According to r2SCAN+D3(BJ), ZrS₂ in R-3m (-1% biaxial strain in the (0001) plane) has a volume of 22.6 Å³/atom.
According to PET-OMAD-S (machine-learned potential), VWGe4 in C2/m has a min. optical phonon freq. at Γ (imag. as negative) of 134.2 cm⁻¹.
According to WC, ZnRuLa in P-6m2 (remark: doubtful) has a Fermi-surface average of v_F of 3.130 10⁵ m/s.
At the rVV10 level, GaB2 in P6/mmm shows a DOS within ~0.2 eV of E_F of 0.191 states/eV per atom and a Fermi-surface average of v_F of 14.77 10⁵ m/s.
At the DFT-PBEsol level, CaBePH in P3m1 shows an effective mass of electrons of 0.67 m_0.
According to DFT-r2SCAN, ZrHf₃Y₄Sb₄ in C2/m has a mass density of 8.097 g/cm³, an average nearest-neighbor distance ⟨d_NN⟩ of 3.054 Å, a lattice parameter along the a axis of 6.032 Å, a lattice parameter b of 16.56 Å, a cell parameter along the c axis of 6.032 Å and a lattice parameter β (conventional cell) of 90.32 degrees.
Measurements on HfS3 (monoclinic ZrSe3-type, P21/m) find a smallest direct gap of 2.3 eV (nanostructure, UV-vis-NIR absorption). According to optB88-vdW, HfS₃ in P2₁/m (-4.5% uniaxial strain along [010], other dimensions held) has a computed E_g^dir of 0.770 eV.
At the DFT (LDA) level, InNiRuZr in F-43m shows a computed bandgap energy of 0.00 eV.
At the DFT-PBEsol level, SnLa₂BaO₆ in R3 (+3% uniaxial strain along [0001]) shows a total energy per atom referenced to zero strain of 3.081 meV/atom and a σ_uniaxial (tensile > 0) of 2.014 GPa.
At the DFT-r2SCAN level, AlZn₂Ni₃ in Cmmm (remark: without LO-TO splitting) shows an ω_max(Γ) of 334 cm⁻¹.
At the DFT-PBEsol level, W₄SiC₂P in P-6m2 (remark: without LO-TO splitting) shows an ω_max(Γ) of 646 cm⁻¹.
According to DFT-HSE06, NiPt₂Fe in P4/mmm (-0.5% biaxial strain in the (001) plane) has a total magnetic moment per atom of 1.41 μB/atom.